| formula | space group | system | theory | result | measured |
|---|---|---|---|---|---|
| Ba3SrCa2W2O12 | P1 | - | r2SCAN+rVV10 | formation enthalpy -3.1 eV atom⁻¹ | - |
| PrPd4Sb2 | P42/mnm | - | DFT (r2SCAN) | V/N 20 Å3/atom | - |
| Y5BiP4 | I4/m | - | hybrid DFT (HSE06) | calculated bandgap energy 0.0 eV | - |
| Mn7F16 | C2/m | - | r2SCAN+U | rigidity modulus 27 GPa; Young's modulus 72 GPa | - |
| Ba2CaCu2HgO6 | P4/mmm | - | DFT (r2SCAN) | site magnetic moment (max.) 0.47 μ_B; magnetization 0.00 T; magnetic energy difference ΔE = E_other − E_FM (lowest-energy other order) -44 meV per magnetic atom | - |
| C11b molybdenum disilicide | - | - | r2SCAN+rVV10, from the optical spectrum | ħω_p (Drude) 2.33 eV | - |
| YGe2 | Cmmm | (061) surface | DFT-PBEsol | electron work function 4.3 eV | - |
| LiMn3O6 | Cm | - | DFT (r2SCAN) | formation enthalpy -2.1 eV atom⁻¹ | - |
| La2NiO4 | Cmce | - | r2SCAN+U | density 6.96 g/cm3; ΔE vs. competing phases 10 meV per atom | La2NiO4 (Fmmm): density 7.02 g/cm³ (powder, 298 K, from literature cell parameters, X-ray density) |
| Tb3Au3Ga8 | Immm | (100) facet | DFT (r2SCAN) | electron work function 4.3 eV | - |
| Au3In2Ga | Cmcm | - | DFT (r2SCAN) | V/N 20 Å3/atom | - |
| YAG garnet | - | - | DFT (r2SCAN) | rigidity modulus 113 GPa; Young's modulus 283 GPa | shear modulus 113 GPa, Young's modulus 280 GPa (garnet, cubic) |
| Fe5Ga | Cmmm | - | r2SCAN+DMFT at 600 K with a fixed double counting | relative resistivity variation (assumed scattering rate 1/τ → 0.1/τ) 7 %; S²σ (paramagnetic, DMFT, T = 600 K) 0.3 μW/(cm K²); DMFT-calculated κ_el at 600 K 12.6 W/mK | - |
| AgAsS | Pnma | - | DFT (r2SCAN) | density 5.08 g/cm3; ΔE vs. competing phases 17 meV per atom; cohesive energy 3.02 eV atom⁻¹ | - |
| CaNb2O6 (calcium metaniobate) | Cmcm | - | hybrid DFT (HSE06) | formation enthalpy -2.9 eV atom⁻¹ | CaNb2O6 (Pbcn): formation enthalpy -2675.2 kJ/mol (298 K) |
| Au3Si | I4/mmm | - | DFT (r2SCAN) | V/N 17 Å3/atom | - |
| ScNb2O6 | P42/mnm | - | TASK | calculated bandgap energy 0.0 eV | - |
| MgBe2As2 | P-3m1 | - | the Bethe-Salpeter equation for an X-ray absorption spectrum (on r2SCAN's bands) | BSE absorption cross-section at the first Be K-edge peak 7.40 Mb | - |
| SrLa2BeO5 | Pna21 | - | hybrid DFT (HSE06) | calculated bandgap energy 5.5 eV | - |
| LiBC | P63/mmc | - | r2SCAN+rVV10 | calculated lowest direct bandgap 1.60 eV | - |
| chalcopyrite zinc tin phosphide | - | - | Boltzmann equation in r2SCAN | ratio of coherence conductivity κ_c to total lattice thermal conductivity κ_L at 300 K (BTE with the r2SCAN functional) 0.00 %; maximum-to-minimum directional phonon thermal conductivity ratio at 300 K from the r²SCAN functional 1.02; r2SCAN phonon thermal conductivity κ_ph in the direction of poorest heat conduction at 300 K 37.97 W/mK; mode-averaged phonon linewidth normalized by frequency at 300 K with the r2SCAN meta-GGA 0.4 %; BTE-calculated mean phonon thermal conductivity κ_ph at 300 K using the r²SCAN functional 38.28 W/mK | thermal conductivity 4.2 W/(m K) (polycrystal, 300 K, flash thermal diffusivity) |
| Ba2Pd3Sb4 | I4/mmm | - | DFT (r2SCAN) | V/N 27 Å3/atom | - |
| Y4As3 | R-3m | - | optB86b-vdW | total magnetic moment per atom 0.0 μB/atom | - |
| CsYP4O12 | C2/c | - | DFT (r2SCAN) | ε_∞ (r2SCAN) 2.69 | - |